Relaxed structures from a DFT study of interstitial Fe in HfSiO4 (I41/amd)

They can include metastable forms and reference structures, such as a clean host or a free molecule. Learned potentials proposed many of the starting structures, and made any amorphous part.

A periodic cell (FeHf16O64Si16, charge +2), relaxed in HSE06 with forces of up to 0.14 eV/Å left:
97
Lattice="6.5812 -6.5812 5.9708 6.5812 6.5812 5.9708 -6.5812 -6.5812 5.9708" pbc="T T T"
Fe 1.637 0.129 1.488
O -1.209 -1.709 2.642
O 1.238 -1.47 2.637
Si -0.004 -1.611 3.724
Hf 3.35 1.649 3.738
O 3.322 -0.448 4.131
O 3.294 -2.873 4.154
O 0.056 -2.846 4.767
O -0.029 -0.404 4.804
Hf 0.011 -4.936 5.196
Si 3.289 -1.647 5.23
O -2.102 -4.873 5.544
O 2.06 -4.952 5.647
O 4.466 -4.948 5.623
O 2.059 1.628 5.562
O 4.494 1.653 5.627
O -4.606 -5.123 5.984
O 2.07 -1.644 6.295
O 4.498 -1.648 6.304
Si -3.17 -4.89 6.723
Si 3.27 -4.943 6.726
Hf -0.006 -1.655 6.714
Hf 6.571 -1.645 6.716
Si 3.255 1.638 6.672
Hf 6.449 4.836 6.652
O -0.039 -6.153 7.114
O -0.016 -3.733 7.11
O 6.442 -3.724 7.102
O 6.581 0.419 7.114
O 6.619 2.84 7.12
O 6.339 -6.185 7.154
O -3.066 -6.186 7.763
O 3.312 -6.153 7.804
O -3.17 -3.725 7.816
O 3.289 -3.734 7.808
O 3.262 0.431 7.758
O 3.25 2.846 7.759
Hf 3.27 -8.228 8.213
Si 0.003 -4.943 8.192
Si 6.443 -4.89 8.195
Hf 3.277 -1.656 8.202
Si 6.596 1.621 8.191
Hf -3.174 -8.327 8.267
O -1.173 -8.276 8.633
O 1.227 -8.216 8.617
O 5.347 -1.664 8.636
O 7.775 -1.678 8.611
O -1.225 -1.649 8.615
O 1.202 -1.645 8.623
O 7.879 -5.123 8.935
O 5.37 1.644 9.24
O 1.214 -4.952 9.27
O -1.193 -4.947 9.295
O 7.79 1.622 9.285
O 5.375 -4.873 9.375
Hf 3.327 1.64 9.604
Si 0.039 -8.245 9.71
Hf 3.262 -4.938 9.723
Si 6.57 -1.667 9.699
Si -0.016 -1.647 9.689
Hf 9.853 1.612 9.713
O 3.235 -9.476 10.12
O 3.3 -7.032 10.114
O 9.821 -2.877 10.108
O 9.85 -0.451 10.112
O 3.302 -0.404 10.113
O 3.216 -2.846 10.15
O 0.033 -9.459 10.78
O 0.004 -7.031 10.776
O -0.021 -2.873 10.764
O 6.62 -2.894 10.769
O 6.555 -0.452 10.776
O -0.048 -0.448 10.787
Hf -0.076 -11.512 11.179
Si 3.285 -8.249 11.189
Hf 0.002 -4.971 11.174
Si 9.815 -1.664 11.178
Si 3.277 -1.611 11.193
Hf 6.526 -4.943 11.287
O 2.064 -4.959 11.604
O 4.484 -4.937 11.649
O 2.078 -8.259 12.277
O 4.508 -8.245 12.252
O 4.482 -1.709 12.275
O 11.027 -1.695 12.256
O 8.629 -1.634 12.272
O 2.036 -1.47 12.282
Si 3.259 -4.96 12.698
Hf 6.583 -1.647 12.68
O 6.593 -6.15 13.131
O 6.605 -3.734 13.129
O 3.273 -6.162 13.775
O 3.235 -3.741 13.769
Hf 3.284 -8.226 14.168
Si 6.599 -4.942 14.216
O 7.796 -4.953 15.326
O 5.36 -4.928 15.261

A periodic cell (FeHf16O64Si16, charge +2, net moment 2 μB), relaxed in HSE06 with forces of up to 0.13 eV/Å left:
97
Lattice="6.5812 -6.5812 5.9708 6.5812 6.5812 5.9708 -6.5812 -6.5812 5.9708" pbc="T T T"
Fe 1.643 0.196 1.499
O 1.225 -1.53 2.639
O -1.214 -1.703 2.654
Si -0.005 -1.623 3.734
Hf 3.354 1.668 3.761
O 3.307 -0.438 4.126
O 3.304 -2.863 4.162
O 0.048 -2.846 4.791
O -0.019 -0.403 4.803
Hf 0.027 -4.931 5.205
Si 3.291 -1.633 5.234
O -2.067 -4.857 5.554
O 4.478 -4.938 5.633
O 2.069 1.637 5.584
O 4.5 1.657 5.64
O 2.073 -4.943 5.654
O -4.563 -5.064 5.92
O 2.075 -1.635 6.303
O 4.503 -1.63 6.306
Si -3.145 -4.857 6.717
Si 3.28 -4.935 6.735
Hf 0 -1.646 6.726
Hf 6.577 -1.629 6.725
Si 3.264 1.645 6.693
Hf 6.462 4.832 6.675
O -0.029 -6.146 7.126
O -0.007 -3.723 7.127
O 6.458 -3.708 7.113
O 6.589 0.426 7.125
O 6.611 2.841 7.127
O 6.355 -6.157 7.177
O -3.068 -6.157 7.761
O 3.315 -6.145 7.812
O -3.172 -3.708 7.825
O 3.294 -3.723 7.812
O 3.269 0.438 7.779
O 3.26 2.855 7.777
Hf 3.275 -8.222 8.225
Si 0.006 -4.935 8.203
Si 6.432 -4.858 8.221
Hf 3.285 -1.646 8.213
Si 6.597 1.626 8.204
Hf -3.175 -8.33 8.264
O -1.173 -8.261 8.64
O 1.229 -8.209 8.626
O 5.356 -1.652 8.643
O 7.785 -1.666 8.622
O -1.217 -1.63 8.633
O 1.211 -1.636 8.636
O 7.85 -5.064 9.017
O -1.192 -4.938 9.305
O 1.214 -4.943 9.284
O 5.373 1.645 9.252
O 7.797 1.635 9.292
O 5.354 -4.857 9.385
Hf 3.325 1.645 9.63
Si 0.04 -8.232 9.717
Hf 3.259 -4.932 9.734
Si 6.578 -1.657 9.708
Si -0.004 -1.633 9.705
Hf 9.86 1.622 9.72
O 3.244 -9.466 10.133
O 3.3 -7.023 10.124
O 9.835 -2.864 10.122
O 3.238 -2.846 10.147
O 3.306 -0.403 10.136
O 9.859 -0.438 10.126
O 0.032 -9.445 10.787
O 0.009 -7.019 10.783
O -0.018 -2.864 10.777
O 6.624 -2.884 10.777
O -0.021 -0.438 10.813
O 6.567 -0.442 10.786
Hf -0.067 -11.494 11.177
Si 3.289 -8.238 11.201
Hf 0.008 -4.961 11.188
Si 9.827 -1.651 11.192
Si 3.291 -1.622 11.204
Hf 6.541 -4.938 11.281
O 2.07 -4.947 11.617
O 4.494 -4.936 11.657
O 2.082 -8.247 12.287
O 4.512 -8.233 12.266
O 4.5 -1.703 12.284
O 11.04 -1.68 12.269
O 8.639 -1.627 12.283
O 2.061 -1.529 12.3
Si 3.27 -4.955 12.705
Hf 6.592 -1.641 12.687
O 6.598 -6.143 13.131
O 6.608 -3.727 13.132
O 3.278 -6.155 13.785
O 3.256 -3.74 13.782
Hf 3.291 -8.21 14.182
Si 6.603 -4.936 14.216
O 5.367 -4.924 15.269
O 7.798 -4.944 15.324

A periodic cell (FeHf16O64Si16, charge +2, net moment 4 μB), relaxed in HSE06:
97
Lattice="6.5812 -6.5812 5.9708 6.5812 6.5812 5.9708 -6.5812 -6.5812 5.9708" pbc="T T T"
Fe 1.643 0.145 1.499
O 1.226 -1.55 2.643
O -1.214 -1.71 2.654
Si -0.007 -1.631 3.736
Hf 3.359 1.672 3.761
O 3.304 -0.438 4.121
O 3.31 -2.86 4.161
O 0.046 -2.848 4.794
O -0.022 -0.409 4.799
Hf 0.026 -4.932 5.209
Si 3.29 -1.63 5.232
O 4.472 -4.927 5.622
O -2.06 -4.846 5.556
O 2.074 1.637 5.586
O 4.498 1.657 5.643
O 2.072 -4.942 5.652
O -4.54 -5.072 5.9
O 2.075 -1.633 6.302
O 4.503 -1.624 6.303
Si -3.134 -4.853 6.723
Si 3.28 -4.934 6.731
Hf 0 -1.647 6.726
Hf 6.578 -1.626 6.726
Si 3.264 1.645 6.699
Hf 6.438 4.824 6.671
O -0.025 -6.146 7.131
O -0.009 -3.722 7.133
O 6.473 -3.701 7.111
O 6.589 0.429 7.124
O 6.605 2.838 7.126
O 6.294 -6.14 7.17
O -3.007 -6.139 7.768
O 3.311 -6.146 7.808
O -3.186 -3.701 7.827
O 3.295 -3.722 7.805
O 3.268 0.439 7.785
O 3.259 2.853 7.783
Hf 3.273 -8.222 8.226
Si 0.006 -4.934 8.207
Si 6.42 -4.853 8.216
Hf 3.286 -1.647 8.212
Si 6.592 1.626 8.205
Hf -3.152 -8.339 8.267
O -1.162 -8.266 8.641
O 1.232 -8.209 8.627
O 5.357 -1.651 8.641
O 7.784 -1.66 8.622
O -1.217 -1.625 8.636
O 1.211 -1.634 8.636
O 7.827 -5.072 9.038
O -1.186 -4.926 9.316
O 1.214 -4.942 9.286
O 5.371 1.644 9.253
O 7.794 1.637 9.29
O 5.346 -4.845 9.382
Hf 3.319 1.643 9.646
Si 0.048 -8.231 9.719
Hf 3.26 -4.932 9.729
Si 6.577 -1.655 9.707
Si -0.004 -1.63 9.706
Hf 9.857 1.623 9.722
O 3.244 -9.462 10.134
O 3.301 -7.023 10.124
O 9.831 -2.862 10.123
O 3.24 -2.848 10.145
O 3.309 -0.409 10.139
O 9.856 -0.437 10.127
O 0.037 -9.443 10.786
O 0.012 -7.018 10.782
O -0.023 -2.86 10.777
O 6.623 -2.881 10.775
O -0.018 -0.438 10.817
O 6.566 -0.442 10.785
Hf -0.073 -11.49 11.178
Si 3.29 -8.236 11.202
Hf 0.01 -4.958 11.187
Si 3.293 -1.631 11.203
Si 9.819 -1.649 11.191
Hf 6.548 -4.938 11.263
O 2.073 -4.945 11.62
O 4.497 -4.938 11.656
O 2.084 -8.241 12.287
O 4.51 -8.232 12.268
O 4.5 -1.71 12.285
O 11.03 -1.684 12.268
O 8.635 -1.628 12.283
O 2.06 -1.549 12.295
Si 3.275 -4.956 12.704
Hf 6.595 -1.641 12.682
O 6.599 -6.142 13.125
O 6.609 -3.728 13.126
O 3.279 -6.152 13.785
O 3.263 -3.743 13.783
Hf 3.289 -8.207 14.184
Si 6.603 -4.936 14.21
O 5.369 -4.923 15.266
O 7.793 -4.944 15.323

A periodic cell (FeHf16O64Si16, charge +4, net moment 2 μB), relaxed in HSE06 with forces of up to 0.11 eV/Å left:
97
Lattice="6.5812 -6.5812 5.9708 6.5812 6.5812 5.9708 -6.5812 -6.5812 5.9708" pbc="T T T"
O -1.185 -1.697 2.632
O 1.271 -1.382 2.614
Si 0.004 -1.57 3.729
Hf 3.409 1.673 3.785
O 3.344 -0.446 4.14
O 3.316 -2.874 4.187
O 0.1 -2.818 4.747
O -0.009 -0.366 4.804
Hf 0.031 -4.921 5.196
Si 3.303 -1.632 5.257
O -2.105 -4.856 5.528
O 2.062 1.638 5.534
O 4.468 -4.966 5.65
O 4.506 1.677 5.634
O 2.067 -4.944 5.665
O -4.616 -5.189 6.123
O 2.082 -1.631 6.312
O 4.511 -1.638 6.323
Hf 6.36 4.772 6.622
Si -3.107 -4.853 6.735
Hf 0.007 -1.644 6.726
Hf 6.578 -1.632 6.74
Si 3.247 1.654 6.661
Si 3.268 -4.929 6.752
O -0.051 -6.139 7.115
O -0.011 -3.723 7.107
O 6.423 -3.736 7.097
O 6.593 0.423 7.122
O 6.655 2.839 7.127
O 6.421 -6.207 7.164
Fe -4.92 -6.444 7.438
O 3.261 0.452 7.748
O 3.248 2.866 7.743
O -3.123 -6.197 7.761
O 3.338 -6.137 7.827
O -3.129 -3.73 7.846
O 3.303 -3.723 7.837
Hf 3.264 -8.205 8.231
Si 0.023 -4.931 8.19
Si 6.405 -4.874 8.193
Hf 3.277 -1.64 8.21
Si 6.619 1.618 8.199
Hf -3.096 -8.382 8.341
O 1.24 -8.193 8.626
O 7.773 -1.694 8.623
O -1.226 -1.645 8.618
O 1.204 -1.63 8.632
O -1.139 -8.264 8.658
O 5.344 -1.666 8.655
O 7.928 -5.22 8.776
O 5.392 1.666 9.238
O -1.179 -4.966 9.292
O 1.223 -4.944 9.277
O 7.803 1.619 9.3
O 5.412 -4.872 9.408
Hf 3.363 1.668 9.548
Si 0.077 -8.237 9.734
Hf 3.259 -4.922 9.743
Si 6.568 -1.665 9.715
Si -0.018 -1.635 9.688
Hf 9.845 1.597 9.735
O 3.239 -9.467 10.122
O 3.311 -7.02 10.127
O 9.808 -2.873 10.12
O 3.311 -0.358 10.123
O 9.841 -0.447 10.115
O 3.182 -2.814 10.197
O 0.056 -9.454 10.794
O 0.023 -7.029 10.797
O -0.025 -2.872 10.764
O 6.619 -2.89 10.793
O -0.068 -0.448 10.8
O 6.549 -0.444 10.786
Hf -0.118 -11.492 11.153
Si 3.296 -8.241 11.198
Hf 0.024 -4.986 11.178
Si 9.782 -1.654 11.178
Si 3.296 -1.557 11.196
Hf 6.502 -4.923 11.363
O 2.065 -4.959 11.612
O 4.472 -4.912 11.668
O 2.094 -8.271 12.293
O 4.522 -8.241 12.254
O 4.453 -1.688 12.318
O 10.996 -1.682 12.259
O 8.618 -1.61 12.285
O 2.01 -1.315 12.305
Si 3.248 -4.955 12.713
Hf 6.596 -1.626 12.684
O 6.6 -6.133 13.159
O 6.615 -3.719 13.167
O 3.278 -6.151 13.789
O 3.207 -3.732 13.783
Hf 3.29 -8.207 14.173
Si 6.615 -4.931 14.248
O 5.359 -4.905 15.276
O 7.803 -4.947 15.37

A periodic cell (FeHf16O64Si16, charge +3, net moment 1 μB), relaxed in HSE06 with forces of up to 0.17 eV/Å left:
97
Lattice="6.5812 -6.5812 5.9708 6.5812 6.5812 5.9708 -6.5812 -6.5812 5.9708" pbc="T T T"
Fe 1.643 0.152 1.497
O -1.195 -1.7 2.641
O 1.25 -1.393 2.626
Si 0 -1.579 3.731
Hf 3.385 1.666 3.763
O 3.335 -0.443 4.137
O 3.304 -2.868 4.17
O 0.083 -2.824 4.758
O -0.018 -0.375 4.812
Hf 0.022 -4.922 5.199
Si 3.299 -1.635 5.246
O -2.108 -4.862 5.537
O 2.062 1.637 5.547
O 4.468 -4.951 5.639
O 4.504 1.668 5.633
O 2.064 -4.943 5.661
O -4.625 -5.164 6.098
O 2.078 -1.634 6.307
O 4.508 -1.638 6.317
Hf 6.414 4.808 6.639
Si -3.133 -4.875 6.739
Si 3.27 -4.931 6.744
Hf 0.004 -1.643 6.725
Hf 6.577 -1.633 6.732
Si 3.253 1.649 6.667
O -0.043 -6.142 7.118
O -0.012 -3.722 7.111
O 6.42 -3.722 7.106
O 6.591 0.426 7.122
O 6.642 2.846 7.128
O 6.379 -6.194 7.17
O -3.092 -6.195 7.767
O 3.33 -6.141 7.82
O -3.134 -3.722 7.833
O 3.299 -3.723 7.828
O 3.263 0.445 7.755
O 3.251 2.86 7.752
Hf 3.272 -8.213 8.226
Si 0.016 -4.931 8.194
Si 6.42 -4.875 8.2
Hf 3.281 -1.643 8.214
Si 6.613 1.625 8.199
Hf -3.126 -8.355 8.299
O 1.238 -8.199 8.627
O 7.779 -1.683 8.62
O -1.222 -1.639 8.622
O 1.207 -1.634 8.632
O -1.154 -8.268 8.65
O 5.349 -1.657 8.651
O 7.913 -5.164 8.839
O 5.385 1.659 9.242
O -1.181 -4.951 9.299
O 1.222 -4.942 9.276
O 7.801 1.626 9.297
O 5.395 -4.862 9.403
Hf 3.352 1.656 9.573
Si 0.062 -8.237 9.727
Hf 3.263 -4.923 9.742
Si 6.574 -1.661 9.712
Si -0.012 -1.635 9.694
Hf 9.852 1.608 9.727
O 3.239 -9.47 10.124
O 3.309 -7.022 10.123
O 9.819 -2.871 10.116
O 3.306 -0.375 10.126
O 9.85 -0.444 10.12
O 3.204 -2.825 10.179
O 0.049 -9.453 10.793
O 0.017 -7.024 10.789
O -0.019 -2.868 10.768
O 6.628 -2.888 10.786
O -0.049 -0.442 10.802
O 6.559 -0.441 10.786
Hf -0.098 -11.496 11.174
Si 3.293 -8.242 11.197
Hf 0.017 -4.974 11.18
Si 9.806 -1.656 11.183
Si 3.285 -1.579 11.207
Hf 6.513 -4.926 11.34
O 2.066 -4.954 11.613
O 4.482 -4.922 11.668
O 2.089 -8.263 12.289
O 4.519 -8.238 12.257
O 4.481 -1.701 12.297
O 11.021 -1.687 12.26
O 8.629 -1.618 12.283
O 2.036 -1.393 12.312
Si 3.254 -4.956 12.711
Hf 6.594 -1.632 12.686
O 6.604 -6.137 13.155
O 6.616 -3.721 13.157
O 3.275 -6.155 13.788
O 3.224 -3.734 13.781
Hf 3.292 -8.214 14.174
Si 6.614 -4.931 14.243
O 5.363 -4.912 15.276
O 7.806 -4.944 15.361

A periodic cell (FeHf16O64Si16, charge +3, net moment 3 μB), relaxed in HSE06 with forces of up to 0.17 eV/Å left:
97
Lattice="6.5812 -6.5812 5.9708 6.5812 6.5812 5.9708 -6.5812 -6.5812 5.9708" pbc="T T T"
Fe 1.636 0.216 1.49
O -1.204 -1.719 2.635
O 1.239 -1.473 2.624
Si -0.003 -1.615 3.725
Hf 3.37 1.671 3.778
O 3.312 -0.447 4.11
O 3.305 -2.879 4.158
O 0.062 -2.848 4.768
O -0.024 -0.398 4.792
Hf 0.027 -4.938 5.192
Si 3.288 -1.638 5.225
O -2.083 -4.869 5.535
O 2.069 -4.954 5.646
O 4.476 -4.971 5.633
O 2.06 1.628 5.559
O 4.497 1.656 5.631
O -4.593 -5.1 5.985
O 2.071 -1.641 6.292
O 4.499 -1.637 6.297
Hf 6.426 4.78 6.648
Si 3.272 -4.945 6.731
Si -3.136 -4.839 6.705
Hf -0.003 -1.657 6.716
Hf 6.569 -1.635 6.715
Si 3.252 1.638 6.675
O -0.046 -6.154 7.108
O -0.017 -3.734 7.111
O 6.425 -3.725 7.085
O 6.585 0.412 7.112
O 6.626 2.822 7.117
O 6.412 -6.192 7.191
O -3.139 -6.191 7.726
O 3.32 -6.154 7.81
O -3.152 -3.725 7.832
O 3.291 -3.734 7.808
O 3.261 0.432 7.759
O 3.252 2.848 7.757
Hf 3.266 -8.228 8.22
Si 0.002 -4.945 8.186
Si 6.408 -4.84 8.211
Hf 3.275 -1.657 8.201
Si 6.6 1.606 8.194
Hf -3.151 -8.384 8.271
O -1.172 -8.265 8.631
O 1.226 -8.212 8.613
O 5.346 -1.669 8.634
O 7.775 -1.69 8.609
O -1.226 -1.639 8.621
O 1.202 -1.641 8.626
O 7.868 -5.103 8.927
O 5.375 1.638 9.238
O -1.203 -4.97 9.284
O 1.205 -4.954 9.271
O 7.795 1.616 9.285
O 5.357 -4.868 9.383
Hf 3.336 1.639 9.585
Si 0.044 -8.239 9.706
Hf 3.245 -4.938 9.727
Si 6.569 -1.671 9.698
Si -0.015 -1.638 9.693
Hf 9.847 1.599 9.717
O 3.236 -9.482 10.122
O 3.298 -7.035 10.114
O 9.823 -2.874 10.118
O 3.298 -0.398 10.125
O 9.847 -0.45 10.114
O 3.209 -2.847 10.151
O 0.031 -9.455 10.77
O 0.007 -7.031 10.775
O -0.031 -2.879 10.761
O 6.619 -2.901 10.766
O 6.556 -0.455 10.775
O -0.039 -0.447 10.807
Hf -0.096 -11.49 11.137
Si 3.285 -8.252 11.19
Hf 0.008 -4.983 11.171
Si 9.81 -1.658 11.183
Si 3.276 -1.614 11.194
Hf 6.516 -4.944 11.306
O 2.059 -4.965 11.604
O 4.479 -4.943 11.651
O 2.079 -8.271 12.279
O 4.508 -8.249 12.255
O 4.476 -1.719 12.283
O 11.026 -1.684 12.258
O 8.628 -1.631 12.276
O 2.035 -1.468 12.296
Si 3.254 -4.976 12.695
Hf 6.588 -1.647 12.672
O 6.593 -6.15 13.13
O 6.602 -3.733 13.131
O 3.269 -6.169 13.777
O 3.227 -3.759 13.771
Hf 3.285 -8.216 14.171
Si 6.601 -4.943 14.213
O 7.794 -4.953 15.328
O 5.357 -4.925 15.257

A periodic cell (FeHf16O64Si16, charge +3, net moment 5 μB), relaxed in HSE06 with forces of up to 0.12 eV/Å left:
97
Lattice="6.5812 -6.5812 5.9708 6.5812 6.5812 5.9708 -6.5812 -6.5812 5.9708" pbc="T T T"
Fe 1.637 0.135 1.489
O -1.205 -1.72 2.627
O 1.23 -1.472 2.616
Si -0.012 -1.616 3.724
Hf 3.37 1.668 3.764
O 3.314 -0.456 4.108
O 3.308 -2.879 4.159
O 0.061 -2.847 4.764
O -0.027 -0.4 4.788
Hf 0.022 -4.937 5.196
Si 3.288 -1.639 5.229
O -2.084 -4.859 5.535
O 2.064 -4.955 5.647
O 4.465 -4.958 5.621
O 2.065 1.624 5.561
O 4.497 1.654 5.63
O -4.582 -5.103 5.969
O 2.071 -1.641 6.293
O 4.499 -1.635 6.297
Hf 6.384 4.763 6.629
Si 3.271 -4.944 6.729
Si -3.136 -4.839 6.711
Hf -0.004 -1.657 6.716
Hf 6.571 -1.637 6.72
Si 3.254 1.637 6.677
O -0.044 -6.155 7.114
O -0.02 -3.732 7.113
O 6.429 -3.709 7.091
O 6.583 0.414 7.111
O 6.622 2.821 7.114
O 6.357 -6.153 7.161
O -3.084 -6.153 7.757
O 3.317 -6.155 7.804
O -3.156 -3.709 7.827
O 3.293 -3.732 7.804
O 3.261 0.433 7.764
O 3.252 2.847 7.759
Hf 3.262 -8.226 8.22
Si 0.003 -4.944 8.189
Si 6.408 -4.839 8.207
Hf 3.277 -1.657 8.202
Si 6.595 1.605 8.194
Hf -3.111 -8.4 8.289
O -1.152 -8.272 8.637
O 1.233 -8.215 8.614
O 5.344 -1.663 8.637
O 7.773 -1.683 8.61
O -1.226 -1.636 8.62
O 1.202 -1.642 8.625
O 7.856 -5.103 8.948
O 5.371 1.64 9.236
O -1.192 -4.958 9.297
O 1.209 -4.955 9.271
O 7.791 1.619 9.283
O 5.357 -4.859 9.383
Hf 3.328 1.64 9.599
Si 0.062 -8.244 9.714
Hf 3.251 -4.936 9.721
Si 6.567 -1.667 9.698
Si -0.015 -1.639 9.688
Hf 9.845 1.592 9.723
O 3.238 -9.475 10.119
O 3.299 -7.034 10.113
O 9.815 -2.877 10.114
O 9.839 -0.453 10.113
O 3.301 -0.4 10.13
O 3.211 -2.847 10.155
O 0.039 -9.458 10.775
O 0.015 -7.034 10.775
O -0.034 -2.879 10.758
O 6.617 -2.894 10.769
O -0.041 -0.456 10.809
O 6.555 -0.452 10.775
Hf -0.097 -11.495 11.155
Si 3.287 -8.248 11.19
Hf 0.009 -4.989 11.166
Si 9.792 -1.663 11.175
Si 3.285 -1.616 11.194
Hf 6.526 -4.941 11.29
O 2.063 -4.963 11.606
O 4.483 -4.941 11.652
O 2.082 -8.264 12.278
O 4.509 -8.244 12.252
O 4.478 -1.72 12.291
O 11.007 -1.691 12.251
O 8.621 -1.633 12.275
O 2.043 -1.471 12.302
Si 3.259 -4.977 12.694
Hf 6.593 -1.644 12.666
O 6.593 -6.148 13.125
O 6.602 -3.734 13.13
O 3.271 -6.167 13.778
O 3.232 -3.761 13.774
Hf 3.283 -8.218 14.17
Si 6.6 -4.944 14.212
O 7.789 -4.956 15.328
O 5.357 -4.926 15.258

A periodic cell (FeHf16O64Si16, charge +1, net moment 3 μB), relaxed in DD-RSH-CAM:
97
Lattice="6.5812 -6.5812 5.9708 6.5812 6.5812 5.9708 -6.5812 -6.5812 5.9708" pbc="T T T"
Fe 1.637 0.04 1.488
O 1.196 -1.667 2.649
O -1.225 -1.701 2.653
Si -0.021 -1.661 3.728
Hf 3.332 1.66 3.743
O 3.278 -0.453 4.117
O 3.303 -2.865 4.154
O 0.007 -2.859 4.803
O -0.023 -0.438 4.783
Hf 0.013 -4.943 5.205
Si 3.279 -1.643 5.218
O 2.072 -4.951 5.639
O -2.065 -4.859 5.574
O 4.463 -4.928 5.613
O 2.076 1.632 5.602
O 4.483 1.636 5.635
O -4.509 -5.012 5.782
O 2.074 -1.647 6.29
O 4.486 -1.633 6.29
Si -3.177 -4.867 6.709
Si 3.276 -4.942 6.715
Hf -0.01 -1.655 6.714
Hf 6.573 -1.637 6.711
Si 3.267 1.634 6.702
Hf 6.478 4.833 6.682
O -0.019 -6.146 7.127
O 6.305 -6.106 7.146
O -0.01 -3.735 7.134
O 6.512 -3.705 7.113
O 6.58 0.419 7.123
O 6.57 2.81 7.113
O -3.032 -6.106 7.772
O 3.292 -6.146 7.791
O -3.239 -3.705 7.805
O 3.283 -3.736 7.784
O 3.266 0.434 7.784
O 3.262 2.837 7.78
Hf -3.204 -8.33 8.236
Hf 3.271 -8.233 8.212
Si -0.003 -4.942 8.203
Si 6.45 -4.867 8.209
Hf 3.282 -1.655 8.203
Si 6.574 1.616 8.2
O -1.174 -8.259 8.626
O 1.217 -8.224 8.622
O 5.362 -1.657 8.628
O 7.775 -1.654 8.619
O -1.213 -1.633 8.629
O 1.199 -1.647 8.628
O 7.782 -5.012 9.136
O 1.201 -4.95 9.278
O -1.19 -4.927 9.305
O 5.338 -4.859 9.344
O 5.364 1.627 9.255
O 7.777 1.632 9.277
Si 0.025 -8.238 9.702
Hf 3.26 -4.944 9.713
Si 6.572 -1.658 9.697
Si -0.006 -1.643 9.7
Hf 3.295 1.634 9.672
Hf 9.855 1.621 9.703
O 3.252 -9.454 10.124
O 3.291 -7.034 10.115
O 3.266 -2.859 10.115
O 9.841 -2.86 10.117
O 3.296 -0.438 10.134
O 9.853 -0.45 10.12
O 0.013 -9.442 10.771
O 0.001 -7.031 10.768
O -0.03 -2.866 10.764
O 6.603 -2.872 10.765
O -0.006 -0.453 10.801
O 6.564 -0.453 10.774
Hf -0.058 -11.502 11.175
Si 3.282 -8.239 11.191
Hf -0.001 -4.961 11.185
Hf 6.559 -4.948 11.218
Si 3.293 -1.661 11.189
Si 9.829 -1.656 11.187
O 4.49 -4.954 11.633
O 2.077 -4.949 11.612
O 2.079 -8.235 12.269
O 4.493 -8.238 12.261
O 2.077 -1.667 12.269
O 4.498 -1.7 12.264
O 11.028 -1.678 12.263
O 8.638 -1.643 12.267
Si 3.28 -4.966 12.689
Hf 6.582 -1.652 12.678
O 6.589 -6.147 13.105
O 6.592 -3.744 13.108
O 3.274 -6.162 13.766
O 3.284 -3.771 13.775
Hf 3.282 -8.218 14.176
Si 6.588 -4.947 14.187
O 5.372 -4.945 15.254
O 7.779 -4.949 15.286

A periodic cell (FeHf16O64Si16, net moment 2 μB), relaxed in DD-RSH-CAM with forces of up to 0.20 eV/Å left:
97
Lattice="6.5812 -6.5812 5.9708 6.5812 6.5812 5.9708 -6.5812 -6.5812 5.9708" pbc="T T T"
Fe 1.73 0.077 1.663
O -1.19 -1.665 2.645
O 1.223 -1.704 2.69
Si -0.008 -1.672 3.744
Hf 3.357 1.65 3.75
O 3.324 -2.871 4.181
O 3.281 -0.457 4.179
O -0.019 -2.864 4.825
O -0.013 -0.449 4.792
Hf -0.063 -4.945 5.253
Si 3.287 -1.657 5.251
O -4.512 -4.701 5.471
O 4.47 -4.93 5.63
O 2.081 1.639 5.633
O -2.149 -4.961 5.651
O 2.057 -4.944 5.654
O 4.494 1.641 5.653
O 2.074 -1.664 6.31
O 4.494 -1.637 6.318
Si -3.408 -4.955 6.733
Si 3.272 -4.93 6.717
Hf -0.007 -1.65 6.724
Hf 6.581 -1.628 6.72
Si 3.275 1.641 6.72
Hf 6.522 4.874 6.695
O 6.414 -6.113 7.146
O -0.024 -3.733 7.149
O 6.543 -3.687 7.121
O 6.573 0.437 7.147
O 6.563 2.831 7.138
O -0.009 -6.144 7.156
O 3.298 -6.132 7.797
O -3.267 -3.73 7.819
O 3.282 -3.723 7.794
O 3.275 0.436 7.789
O 3.283 2.858 7.778
O -2.921 -6.165 7.91
Hf 3.301 -8.216 8.211
Si 0 -4.934 8.223
Si 6.517 -4.858 8.205
Hf 3.285 -1.635 8.223
Si 6.569 1.634 8.227
Hf -3.172 -8.313 8.27
O -1.139 -8.262 8.632
O 1.243 -8.215 8.636
O -1.207 -1.633 8.639
O 1.199 -1.642 8.633
O 5.37 -1.639 8.643
O 7.78 -1.641 8.625
O 7.759 -4.972 9.261
O -1.16 -4.895 9.346
O 1.215 -4.933 9.286
O 5.353 -4.866 9.307
O 5.368 1.646 9.301
O 7.775 1.642 9.291
Si 0.048 -8.218 9.71
Hf 3.277 -4.925 9.71
Si 0 -1.632 9.708
Si 6.581 -1.643 9.706
Hf 9.842 1.617 9.718
Hf 3.268 1.675 9.703
O 3.343 -9.387 10.079
O 3.302 -6.999 10.13
O 9.867 -2.857 10.129
O 3.266 -2.845 10.134
O 3.283 -0.436 10.135
O 9.859 -0.45 10.122
O -0.003 -9.416 10.774
O 0.018 -7.012 10.779
O 6.605 -2.855 10.77
O -0.006 -2.844 10.784
O 0.012 -0.434 10.792
O 6.569 -0.445 10.79
Hf -0.019 -11.482 11.133
Si 3.301 -8.219 11.191
Hf 0.009 -4.938 11.207
Hf 6.574 -4.942 11.194
Si 3.294 -1.639 11.208
Si 9.851 -1.65 11.193
O 2.079 -4.935 11.627
O 4.488 -4.949 11.618
O 2.089 -8.234 12.259
O 4.498 -8.228 12.273
O 4.506 -1.694 12.272
O 11.056 -1.652 12.264
O 2.08 -1.629 12.288
O 8.655 -1.641 12.268
Si 3.289 -4.967 12.695
Hf 6.592 -1.647 12.683
O 6.55 -6.147 13.083
O 6.56 -3.736 13.085
O 3.276 -6.17 13.763
O 3.3 -3.774 13.78
Hf 3.289 -8.253 14.177
Si 6.552 -4.943 14.154
O 5.359 -4.94 15.248
O 7.757 -4.945 15.204
